Computed values

[DFT-r2SCAN] CoNi2Ge4 (R-3m): energy of formation = -0.1 eV/atom
[DFT-HSE06] PdAuAg2Sn6 (P2) (remark: doubtful: it includes the strain energy of another functional's geometry): energy of formation = -0.1 eV/atom
[MACE-MPA-0 (machine-learned potential)] Ba2CoAuN (P4/mmm): energy of formation = -0.5 eV/atom
[optB88-vdW] CuTiF6 (copper(II) hexafluorotitanate) (I4/m) (remark: doubtful: it includes the strain energy of another functional's geometry): energy of formation = -2.9 eV/atom
[WC] Ca2FeMoO6 (Fm-3m) (remark: doubtful: it includes the strain energy of another functional's geometry): energy of formation = -2.3 eV/atom
[DFT-r2SCAN] LiSn2Cl5 (P1) (remark: doubtful: it includes the strain energy of another functional's geometry): energy of formation = -1.3 eV/atom
[DFT-PBEsol] BeAg2SnS4 (I-42m): energy of formation = -0.4 eV/atom
[PET-OMat-S (machine-learned potential)] PtNiCu3Al5 (Cm): energy of formation = -0.5 eV/atom
[revTPSS] Cs3CrO8 (I-42m): energy of formation = -1.2 eV/atom
[DFT-HSE06] PbZn2SnSe4 (Pmmm) (remark: doubtful: it includes the strain energy of another functional's geometry): energy of formation = -0.4 eV/atom
[DFT-PBEsol] Ge5C (Fmmm): energy of formation = 0.6 eV/atom
[DFT-PBEsol] PtNi6Cu (P4/mmm): energy of formation = 0.0 eV/atom
[revTPSS] Ca3Ga3Si2SbO14 (P321) (remark: doubtful: it includes the strain energy of another functional's geometry): energy of formation = -2.5 eV/atom
[DFT-r2SCAN] MnFe3Al2 (P-3m1): energy of formation = -0.1 eV/atom
[AM05] Ba2UCoS6 (Fm-3m) (remark: doubtful: it includes the strain energy of another functional's geometry): energy of formation = -1.3 eV/atom
[MS0] Fe2AsTe (P63/mmc): energy of formation = 0.1 eV/atom
[MACE-MPA-0 (machine-learned potential)] Mg4Ta2O9 (P-3c1), P-3c1 site ordering, fraction of unlike pairs = 17%: energy of formation = -2.8 eV/atom
[DFT-PBEsol] Zr3AlTe (Cmcm): energy of formation = -0.4 eV/atom
[DFT-PBEsol] NaLaHf2O6 (P4/mmm): energy of formation = -3.3 eV/atom
[DFT-r2SCAN] V3Cr4Si (Pmmm): energy of formation = 0.0 eV/atom
[DFT-HSE06] BiTe (bismuth monotelluride) (F-43m) (remark: doubtful: it includes the strain energy of another functional's geometry): energy of formation = 0.3 eV/atom; vs experiment: BiTe (P-3m1): formation enthalpy = -34 kJ/mol (298 K, EMF of concentration cells)
[DFT (LDA)] Cs2CdSnTeSe3 (P21) (remark: doubtful: it includes the strain energy of another functional's geometry): energy of formation = -0.8 eV/atom
[MACE-MPA-0 (machine-learned potential)] Sn2HfGe3Se12 (P1): energy of formation = -0.4 eV/atom
[DFT-PBEsol] Ag2FeCuSb2O8 (P-4): energy of formation = -0.7 eV/atom
[SevenNet-0 (machine-learned potential)] SrBi2Se6 (P-31m): energy of formation = -0.5 eV/atom
[r²SCAN+SOC] ScPTe (P4/nmm): energy of formation = -1.1 eV/atom
[DFT-HSE06] Ca2MgHg4Ga3 (P-4m2) (remark: doubtful: it includes the strain energy of another functional's geometry): energy of formation = -0.3 eV/atom
[DFT-PBEsol] SrCuSF (P4/nmm): energy of formation = -2.1 eV/atom
[PET-OMat-S (machine-learned potential)] ordered Cd0.75Hg0.25Te (Pm-3m): energy of formation = -0.2 eV/atom
[PET-OMat-S (machine-learned potential)] Cu2HgSiSSe3 (Cm): energy of formation = -0.3 eV/atom
[r²SCAN+D3(BJ)] NaLiTa2O6 (R3), R3 site ordering, fraction of unlike pairs = 23%: energy of formation = -2.7 eV/atom
[MACE-MPA-0 (machine-learned potential)] NiSbSe4 (C2/m) (remark: doubtful: it includes the strain energy of another functional's geometry): energy of formation = -0.1 eV/atom